| Crystal | Space group | Case | Theory | Remark | Result | experimental value |
|---|---|---|---|---|---|---|
| Ag2In2AuSb | R-3m | - | DFT-r2SCAN | - | mean density of states in a window of roughly ±0.2 eV centred on EF 0.353 states/eV per atom; isotropically averaged Drude plasma energy 6.054 eV; unscreened plasma energy in the basal plane 6.050 eV; Drude plasma energy ħω_p along the c axis 6.063 eV; orientation-averaged ρλ product 13.69 10⁻¹⁶ Ω m²; in-plane ρ0 × λ (⊥ c) 13.53 10⁻¹⁶ Ω m² | - |
| SnPb3S4 | R-3m | (0001) biaxial strain, ε = +2.4% | HISS | - | calculated energy band gap 0.4 eV | - |
| SnIn2MgO6 | R3 | [1-100] axis strained uniaxially by -0.5% | DFT-PBEsol | - | εs 12 | - |
| Cu3PTe4 | P-43m | - | HISS | - | B0 57 GPa | - |
| CdAg2GeSe2Te2 | Fmm2 | - | DFT-PBEsol | - | atomic volume 28 Å^3/atom | - |
| InCdPTe | R3m | - | GW (G0W0@r²SCAN) | - | calculated energy band gap 0.5 eV | - |
| SrZnPd4 | Cmmm | - | DFT-r2SCAN | - | theoretical density 8.786 g/cm³; average distance from each atom to its closest neighbor 2.695 Å; lattice parameter along the a axis 5.562 Å; length of lattice vector b 8.925 Å; unit cell dimension c 4.407 Å; average distance from Zn to its 6 nearest neighbors 2.627 Å | - |
| IrAuO2 | P6_3/mmc | - | SG4 | doubtful | εs 15 | - |
| Ti2Si3C5 | P3m1 | - | DD-r²SCANH | - | calculated smallest valence-to-conduction band gap at the same k-point 2.032 eV | - |
| Sr4As2N | I4/mmm | fixed Sr4Au2N cell | DFT-HSE06 | - | mean density of states in a window of roughly ±0.2 eV centred on EF 0.600 states/eV per atom | - |
| Ca4Sr2TeSe2S3 | C2 | - | DFT-r2SCAN | - | theoretical density 3.651 g/cm³; average distance from each atom to its closest neighbor 2.926 Å; lattice parameter along the a axis 7.370 Å; length of lattice vector b 12.76 Å; unit cell dimension c 7.357 Å; conventional unit-cell parameter β 109.4 deg | - |
| CdMgTe2 | P-4m2 | (001) biaxial strain, ε = +3% | PET-MAD-S 1.6 (machine-learned potential) | - | atomic volume 35 Å^3/atom | - |
| AlCuBaSi2 | I-4m2 | - | DFT-r2SCAN | without LO-TO splitting | highest-frequency Γ mode without LO–TO splitting 342 cm-1 | - |
| HfO2 | Pnma | - | PET-OMat-S+D3(BJ) (machine-learned potential) | - | atomic volume 12 Å^3/atom | HfO2 (P21/c): volume 11.53 Å³/atom (diffraction) |
| Hg2Mg2Se3Te | P3m1 | (0001) biaxial strain, ε = -1% | DFT-PBEsol | - | energy relative to the unstrained structure 1.382 meV per atom; average in-plane stress (σxx + σyy)/2 (tensile > 0) -0.764 GPa | - |
| ScTiO | P4/nmm | - | SevenNet-0 (machine-learned potential) | - | c44 38.22 GPa; Poisson's ratio (Voigt–Reuss–Hill average) 0.418; polycrystalline longitudinal sound velocity 7.579 km/s; S-wave velocity of the polycrystalline material 2.844 km/s; Debye temperature from elastic constants 401.6 K | - |
| AlSiCN | P3m1 | +2.4% biaxial strain in the (0001) plane, other dimensions held | DFT-PBEsol | - | lowest Γ-point phonon frequency excluding acoustic modes (imaginary reported as negative) 245.0 cm-1; average high-frequency dielectric constant 5.947; long-wavelength refractive index n∞ averaged over polarisation directions 2.439; ne − no -0.016 | - |
| VNbN | P4/nmm | - | SevenNet-l3i5 (machine-learned potential) | - | B0 218 GPa | - |
| Mo2Ni | I4/mcm | - | EAM (force field) | without LO-TO splitting | highest-frequency Γ mode without LO–TO splitting 342 cm-1 | - |
| AgPdLu2 | P4/mmm | uniaxial [110] strain of +1.5%, laterally clamped | DFT-PBEsol | - | energy relative to the unstrained structure 2.089 meV per atom; tension-positive uniaxial stress 2.196 GPa | - |
| BiYO2I2 | P4mm | - | MACE-MPA-0+D3(BJ) (machine-learned potential) | - | atomic volume 24 Å^3/atom | - |
| Zn2CsBO3Cl2 | R32 | - | MACE-MPA-0+D3(BJ) (machine-learned potential) | - | heat of formation -2.0 eV atom⁻¹ | - |
| In3PAsSb | Cm | - | DFT (LDA) | - | heat of formation -0.1 eV atom⁻¹ | - |
| CuSi2P3 | Imm2 | - | DFT-r2SCAN | - | atomic volume 18 Å^3/atom | - |